Q: What does rVV10 give for trigonal HfZrSe2Te2 (P-3m1, trigonal)?
A: The mean atomic volume is 28.5 Å³ per atom.

Task: estimate the HSE result for trigonal MoCu2Au2 (P-3m1, trigonal).
Answer: mean atomic volume 15.2 Å³ per atom

Task: estimate the vdW-DF3-opt2 result for Cs2RbAgF4 (Immm).
Answer: mean atomic volume 22.5 Å³ per atom

Q: What does vdW-DF3-opt2 give for rhombohedral Sr2ScNbO6 (R-3, rhombohedral)?
A: The mean atomic volume is 13.1 Å³ per atom.

Q: What does GGA-PBEsol give for cubic LiTiPtTl (F-43m, cubic)?
A: The mean atomic volume is 16.0 Å³ per atom.

Q: What does rev-vdW-DF2 give for Co2Al3 (I4/mmm)?
A: The mean atomic volume is 12.3 Å³ per atom.

Task: estimate the PET-OMat-S (machine-learned potential) result for tetragonal ordered Ga0.6In0.4Bi (I-4m2, tetragonal).
Answer: mean atomic volume 36.4 Å³ per atom

When La2O2Se (P-3m1) at ambient pressure is measured, the volume is 20.44 Å³/atom (diffraction).
Task: estimate the HSEsol result for trigonal La2O2Se (P-3m1, trigonal) (under an applied pressure of 2 GPa).
Answer: mean atomic volume 19.7 Å³ per atom

Task: estimate the SevenNet-0 (machine-learned potential) result for YIrInGa4 (P4/mmm).
Answer: mean atomic volume 19.4 Å³ per atom

Task: estimate the r²SCAN result for AlB2P2As (Imm2).
Answer: mean atomic volume 15.0 Å³ per atom

Task: estimate the HSE12s result for cubic Si4Ge3C (P-43m, cubic).
Answer: mean atomic volume 17.9 Å³ per atom

In the lab, unstrained Li2S (Fm-3m) shows a volume of 15.62 Å³/atom (diffraction).
Q: What does r²SCAN give for orthorhombic Li2S (Pnma, orthorhombic) (biaxial ε∥ = -0.5%, (100) plane)?
A: The mean atomic volume is 14.3 Å³ per atom.